First-principles data

| Formula | Space group | Case | measured | Theory | Remark | Result |
|---|---|---|---|---|---|---|
| In₂TiO₅ | Cmcm, orthorhombic | - | - | PET-OMat-S (machine-learned potential) | - | min. optical phonon freq. at Γ (imag. as negative) 80.52 cm^-1; lattice thermal conductivity at 300 K, averaged over x, y and z 3.454 W/m·K; lattice thermal conductivity (κ_xx + κ_yy + κ_zz)/3 at 300 K with one isotope per element 3.456 W/m·K |
| Cu₃AsTe₄ | I4̄2m, tetragonal | - | Cu3AsTe4 (phase not stated): thermal conductivity 5.9 W/(m K) (300 K) | DFT (PBEsol) | metallic, and in good metals electrons carry most of the heat; the lattice part leaves out scattering by electrons, so may be too high | min. optical phonon freq. at Γ (imag. as negative) 53.37 cm^-1; lattice thermal conductivity at 300 K, averaged over x, y and z 6.094 W/m·K; basal-plane (⊥ c) lattice thermal conductivity at T = 300 K 6.377 W/m·K; lattice thermal conductivity κ_L along c at 300 K 5.529 W/m·K; lattice thermal conductivity (κ_xx + κ_yy + κ_zz)/3 at 300 K with one isotope per element 6.200 W/m·K |
| AuCu₂VSe₄ | P4̄2m, tetragonal | - | - | BLYP | - | min. optical phonon freq. at Γ (imag. as negative) 37.03 cm^-1 |
| SrCaAuSb | F-43m | +1.5% uniaxial strain along [100] | - | PET-OMAD-S (machine-learned potential) | - | min. optical phonon freq. at Γ (imag. as negative) 37.98 cm^-1 |
| Ga₂AlPSb₂ | P3m1, trigonal | - | - | DFT (PBEsol) | - | min. optical phonon freq. at Γ (imag. as negative) 42.42 cm^-1 |
| SiGe | Fmmm, orthorhombic | - | - | DFT (LDA) | - | min. optical phonon freq. at Γ (imag. as negative) 102.4 cm^-1 |
| BaNi₃Ga₂ | P6/mmm, hexagonal | - | - | BEEF-vdW | - | min. optical phonon freq. at Γ (imag. as negative) 26.24 cm^-1 |
| Sr₆SnSiNF | F4̄3m, cubic | - | - | hybrid DFT (HSE06) | - | min. optical phonon freq. at Γ (imag. as negative) -37.86 cm^-1 |
| RbCa₂TaO₅ | Immm, orthorhombic | - | - | DFT (r2SCAN) | - | min. optical phonon freq. at Γ (imag. as negative) 96.37 cm^-1; relative permittivity ε_r (electronic contribution, averaged over directions) 3.742; orientationally averaged refractive index in the long-wavelength limit 1.934 |
| Si3Te4 | R-3m | on the lattice of Ge3Te4 | - | r2SCAN+rVV10 | - | min. optical phonon freq. at Γ (imag. as negative) 30.97 cm^-1 |
| gray As | R3̄m, rhombohedral | - | - | DFT (LDA) | - | min. optical phonon freq. at Γ (imag. as negative) 159.8 cm^-1 |
| Nb₇Au | P4/mmm, tetragonal | under an applied pressure of 8 GPa | - | MACE-MPA-0 (machine-learned potential) | - | min. optical phonon freq. at Γ (imag. as negative) 103.6 cm^-1 |
| CoBiS | Pmn21 | +2.25% biaxial strain in the (010) plane | - | DFT (r2SCAN) | - | min. optical phonon freq. at Γ (imag. as negative) 81.37 cm^-1 |
| BaAgGa₃ | I4mm, tetragonal | (001) biaxial strain, ε_∥ = +2.4%, ε_⊥ = 0 | - | DFT (PBEsol) | - | min. optical phonon freq. at Γ (imag. as negative) 62.17 cm^-1 |
| Rb₂AuBr | Cmcm, orthorhombic | - | - | DFT (r2SCAN) | - | min. optical phonon freq. at Γ (imag. as negative) 20.11 cm^-1 |
| BaNi2P2 | I4/mmm | at 3 GPa | - | hybrid DFT (HSE06) | - | min. optical phonon freq. at Γ (imag. as negative) 51.15 cm^-1 |
| Ba₂N₂H | C2/c, monoclinic | -2% isotropic strain within the (001) plane | - | DFT (PBEsol) | - | min. optical phonon freq. at Γ (imag. as negative) 70.51 cm^-1 |
| Ti₄RhPd | P4/mmm, tetragonal | -1% isotropic strain within the (001) plane | - | DFT (PBEsol) | - | min. optical phonon freq. at Γ (imag. as negative) 104.2 cm^-1 |
| SrPd₂In₅ | Immm, orthorhombic | - | - | DFT (r2SCAN) | - | min. optical phonon freq. at Γ (imag. as negative) 40.98 cm^-1 |
| KInO₂ | P6₃/mmc, hexagonal | -1% isotropic strain within the (112̄0) plane | - | MACE-MPA-0 (machine-learned potential) | - | min. optical phonon freq. at Γ (imag. as negative) 49.68 cm^-1 |
| LaZrCo₂Ga₂ | P3̄m1, trigonal | - | - | MACE-MPA-0 (machine-learned potential) | - | min. optical phonon freq. at Γ (imag. as negative) 75.20 cm^-1 |
| MgCd₂S₂Te | P3m1, trigonal | (0001) biaxial strain, ε_∥ = +4.5%, ε_⊥ = 0 | - | DFT (r2SCAN) | - | min. optical phonon freq. at Γ (imag. as negative) 37.13 cm^-1 |
| CaRhSn | P4/nmm | - | - | MACE-MPA-0 (machine-learned potential) | - | min. optical phonon freq. at Γ (imag. as negative) 73.47 cm^-1 |
| CoNi₃Ga₄Ge₄ | I4̄2m, tetragonal | -2.4% [110] uniaxial strain | - | DFT (PBEsol) | - | min. optical phonon freq. at Γ (imag. as negative) 89.49 cm^-1 |
| Ti₂Pt₂Ni₂InAl | P4̄m2, tetragonal | - | - | DFT (r2SCAN) | - | min. optical phonon freq. at Γ (imag. as negative) 63.69 cm^-1 |
| Y₂Au₂Al | Cmmm, orthorhombic | - | - | PET-MAD-S 1.6 (machine-learned potential) | - | min. optical phonon freq. at Γ (imag. as negative) 71.01 cm^-1 |
| ZrGeO₄ | Cmmm, orthorhombic | +1.5% isotropic strain within the (001) plane | - | DFT (PBEsol) | - | min. optical phonon freq. at Γ (imag. as negative) 141.2 cm^-1; relative permittivity ε_r (electronic contribution, averaged over directions) 4.994; orientationally averaged refractive index in the long-wavelength limit 2.235 |
| Zn6SeTe5 | P3m1 | - | - | PET-OMat-S (machine-learned potential) | - | min. optical phonon freq. at Γ (imag. as negative) 25.17 cm^-1; lattice thermal conductivity at 300 K, averaged over x, y and z 6.927 W/m·K; basal-plane (⊥ c) lattice thermal conductivity at T = 300 K 7.366 W/m·K; lattice thermal conductivity κ_L along c at 300 K 6.050 W/m·K; lattice thermal conductivity (κ_xx + κ_yy + κ_zz)/3 at 300 K with one isotope per element 7.111 W/m·K |
| rock-salt YN | Fm3̄m, cubic | +1.2% [001]/[110] shear strain | - | hybrid DFT (HSE06) | - | min. optical phonon freq. at Γ (imag. as negative) 201.9 cm^-1 |
| KNaNb₂O₆ | Pm, monoclinic | (001) biaxial strain, ε_∥ = -2.25%, ε_⊥ = 0 | Na0.5K0.5NbO3 (alloy, Amm2): refractive index 2.247 (film, at 670 nm, in the basal plane, 298 K, waveguide refractometry); unstrained KNaNb2O6 (alloy, Amm2): electronic permittivity 4.8 (99% dense, 295 K, oscillator fit to infrared reflectivity and THz spectra) | DFT (PBEsol) | - | min. optical phonon freq. at Γ (imag. as negative) 95.49 cm^-1; relative permittivity ε_r (electronic contribution, averaged over directions) 5.483; orientationally averaged refractive index in the long-wavelength limit 2.342 |
| InAl₃As₂Sb₂ | R3m, rhombohedral | - | - | DFT (PBEsol) | - | min. optical phonon freq. at Γ (imag. as negative) 37.49 cm^-1 |
| Ba₂Sc₂P₂C | I4/mmm, tetragonal | - | - | DFT (PBEsol) | - | min. optical phonon freq. at Γ (imag. as negative) 76.12 cm^-1 |